Computed values

Task: estimate the HSE06 result for rhombohedral Sc2NiRu3 in No. 166.
Answer: calculated band gap 0.00 eV

Q: What does r2SCAN+U give for rhombohedral Cu3Mo4O12 in No. 148?
A: The electrons per atom (filled shells, Cu 3d) is 9.3, the band centre from the valence band top (filled shells, Cu 3d) is -2.40 eV, the electrons per atom (filled shells, Mo 4d) is 3.6, the band centre from the valence band top (filled shells, Mo 4d) is -4.52 eV, the electrons per atom (filled shells, O 2p) is 4.9 and the band centre from the valence band top (filled shells, O 2p) is -4.56 eV.

Task: estimate the r2SCAN+U result for MnSnGeO6 in P42nm.
Answer: site moments (Mn) 2.64 μB

Task: estimate the HSE06 result for monoclinic P in No. 6.
Answer: calculated least direct gap 2.17 eV and calculated band gap with spin-orbit coupling 1.68 eV
Experiment gives P (A17, Cmce) a band gap of 0.3 eV. Experiment gives P (black phosphorus (orthorhombic), Cmce) a band gap of 0.33 eV (4.4 K, scanning tunneling spectroscopy).

Q: What does r2SCAN give for orthorhombic La3Y2Mg3 in No. 71?
A: The electrons per atom (filled shells, La 5d) is 2.7, the band centre from the Fermi level (filled shells, La 5d) is -1.05 eV, the electrons per atom (filled shells, La 4f) is 0.1, the band centre from the Fermi level (filled shells, La 4f) is -0.57 eV, the electrons per atom (filled shells, Y 4d) is 2.1 and the band centre from the Fermi level (filled shells, Y 4d) is -0.84 eV.

Task: estimate the r2SCAN result for LaAuSn2 in Immm.
Answer: formation energy -0.67 eV per atom

Q: What does r2SCAN+rVV10 shifted to the HSE06 gap give for C10H8AuCl2N3O3 in C2/c?
A: The refractive index at 589 nm (at 29° from a) is 1.57, the refractive index at 589 nm (along b) is 2.13 and the refractive index at 589 nm (at 32° from c) is 2.19.

Q: What does r2SCAN give for BiRhTiO6 in P312?
A: The resistivity times mean free path along worst axis is 78.2 ×10⁻¹⁶ Ω m².